Calculated properties

| formula | space group | case | theory | result | measured |
|---|---|---|---|---|---|
| WIr(1 0 0) slab | #62 | - | r2SCAN | WF 4.74 eV | - |
| NiCuAuSe | #71 | - | r2SCAN+rVV10 | maximum local magnetic moment 0.61 μB; magnetization 0.00 T; abs((N_↑ − N_↓)/(N_↑ + N_↓)) at EF 0.00 %; E(lowest non-FM order) − E(FM) -22 meV per magnetic atom | - |
| RbAu | Fm-3m | - | r2SCAN | atomic volume 42.1 Å³ per atom | RbAu (Pm-3m): volume = 34.41 Å³/atom (293 K, diffraction) |
| Fe₃Ir₄Ga | #131 | - | r2SCAN | energy gain of the most stable altermagnetic configuration over the lowest non-altermagnetic one 38.6 meV per magnetic atom; average altermagnetic (AM) splitting of opposite-spin bands 0.065 eV; maximum altermagnetic spin splitting 0.61 eV; current spin polarization along the optimal direction 80 % | - |
| Y₂Mn₄GaGe₃ | #38 | - | r2SCAN | net spin moment 0.00 μB per atom | - |
| NaCu₂Se₂ | #38 | - | r2SCAN+rVV10 | formation enthalpy -0.54 eV per atom | - |
| RhTiS₃ | #2 | spin-restricted | r2SCAN+rVV10 | atomic volume 16.4 Å³ per atom | - |
| NbSe | #11 | - | r2SCAN+rVV10 | formation enthalpy -0.85 eV per atom | - |
| SnMo₂Se₅ | #4 | - | r2SCAN+rVV10 | atomic volume 22.7 Å³ per atom | - |
| Fe₂ScVO₆ | #146 | transition: Curie | HSE06 fit to orders | Curie temperature TC in the mean-field approximation (energy-mapping method, HSE06) 464 K; Weiss temperature θ from exchange constants fitted to HSE06 spin-configuration energies -194 K; magnon bandwidth from HSE06 energy mapping 153 meV; Dsw (HSE06 energy mapping) 154 meV Å² | - |
| AcAg₃Sc₂O₆(112̄0) slab | #193 | - | r2SCAN | E_surf 0.63 J m-2 | - |
| Bi2GeSe4 | R-3m | - | r2SCAN+D4 | crystal density 6.86 g/cm³; energy above the convex hull of competing phases 34 meV atom⁻¹ | - |
| Cs₃RbCaCr₃Br₆Cl₆ | #148 | - | r2SCAN+rVV10 | crystal density 3.97 g/cm³; energy above the convex hull of competing phases 16 meV atom⁻¹; cohesive energy 3.53 eV per atom | - |
| NiAl₂O₄ | #122 | - | r2SCAN | maximum local magnetic moment 1.63 μB; magnetization 0.00 T; E(lowest non-FM order) − E(FM) -6 meV per magnetic atom | - |
| SrBC₂ | #12 | - | r2SCAN+rVV10 | formation enthalpy -0.27 eV per atom | - |
| MnCoB | #62 | - | r2SCAN | shear modulus 129 GPa; modulus of elasticity in tension 319 GPa | - |
| AuTaO₄ | #74 | - | r2SCAN | net spin moment 0.00 μB per atom | - |
| Mg₂VSe₄F | #12 | - | r2SCAN+rVV10 | crystal density 4.48 g/cm³; energy above the convex hull of competing phases 230 meV atom⁻¹; cohesive energy 3.91 eV per atom | - |
| Cu₂CdO₄ | #227 | - | r2SCAN | calculated band gap 0.30 eV | - |
| LaCu3AlTc3O12 | P2/c | - | r2SCAN+U | net spin moment 0.00 μB per atom | - |
| Si₂B₁₁P | #8 | - | r2SCAN | formation enthalpy -0.18 eV per atom | - |
| NaGaCr₂O₄ | #160 | - | r2SCAN+U | crystal density 4.89 g/cm³; energy above the convex hull of competing phases 45 meV atom⁻¹; density of states at the Fermi level 0.05 per eV per atom | - |
| Nb3MnC | P4/nmm | - | r2SCAN | atomic volume 14.8 Å³ per atom | - |
| CmCoSi | #62 | - | r2SCAN | formation enthalpy -0.54 eV per atom | - |